Simulation summary

[r2SCAN+D3(BJ)] trigonal CaZn2P2 (No. 164): average volume per atom = 18.6 Å³ per atom [experiment: volume = 19.31 Å³/atom (diffraction)]
[DFT-PBEsol] trigonal AuCu2In (No. 156): average volume per atom = 15.7 Å³ per atom
[PET-OMat-S (machine-learned potential)] cubic Laves phase LaAl2 (No. 227): average volume per atom = 22.6 Å³ per atom
[DFT-PBEsol] hexagonal NaCu2 (No. 191): average volume per atom = 17.4 Å³ per atom
[MACE-MPA-0 (machine-learned potential)] hexagonal Ru3Ir (No. 187): average volume per atom = 14.0 Å³ per atom
[DFT-PBEsol] hexagonal ordered Ta0.5Nb0.5C (No. 187): average volume per atom = 11.3 Å³ per atom
[PBEsol+D3(BJ)] zinc-blende BP (F-43m): average volume per atom = 11.3 Å³ per atom [experiment: volume = 11.68 Å³/atom (diffraction)]
[DFT-PBEsol] D022 NbAl3 (No. 139): average volume per atom = 15.7 Å³ per atom
[PBE+D3(BJ)] cubic AlAs, -2.25% biaxial strain parallel to (001): average volume per atom = 22.2 Å³ per atom [experiment: unstrained AlAs (F-43m): volume = 22.67 Å³/atom (diffraction)]
[MS2] half-Heusler TiNiSn (F-43m): average volume per atom = 16.9 Å³ per atom [experiment: volume = 17.47 Å³/atom (diffraction)]
[PET-OMAD-S (machine-learned potential)] rhombohedral SnP3 (No. 166): average volume per atom = 20.3 Å³ per atom [experiment: volume = 20.65 Å³/atom (diffraction)]
[PET-OMat-S (machine-learned potential)] TaVC (P3m1): average volume per atom = 12.5 Å³ per atom
[PET-OMAD-S (machine-learned potential)] rock-salt NaF: average volume per atom = 12.6 Å³ per atom [experiment: volume = 12.49 Å³/atom (341 K, diffraction)]
[DFT-PBE] hexagonal ReB2 (No. 194), uniaxial strain ∥ [0001]: -1%: average volume per atom = 9.1 Å³ per atom [experiment: unstrained ReB2 (P63/mmc): volume = 9.08 Å³/atom (diffraction)]
[DFT-r2SCAN] hexagonal TiNb2N3 (No. 187): average volume per atom = 10.5 Å³ per atom
[DFT (LDA)] BePd2 (I4/mmm): average volume per atom = 11.8 Å³ per atom